Simulation summary

r²SCAN gives CuSbN2 (I-42d) an isotropic shear modulus μ (Hill approximation) of 41.90 GPa, an aggregate Young's modulus Y (VRH) of 114.3 GPa, a C11 of 163.6 GPa, a C12 of 120.9 GPa, a C13 of 123.9 GPa and a C33 of 201.5 GPa.

GGA-PBEsol predicts that AlB2-type TiB2 (P6/mmm) has a cell volume per atom of 8.4 Å³ per atom. Measurements on TiB2 (P6/mmm) find a volume of 8.59 Å³/atom (diffraction).

HSE predicts that BaSrCuAsO (Pm) (Pm site ordering, fraction of unlike pairs = 57%) has a cell volume per atom of 23.0 Å³ per atom.

r²SCAN gives CaFePdGe2 (I-4m2) (remark: not the ground state) a magnetic moment of 0.59 μB/atom.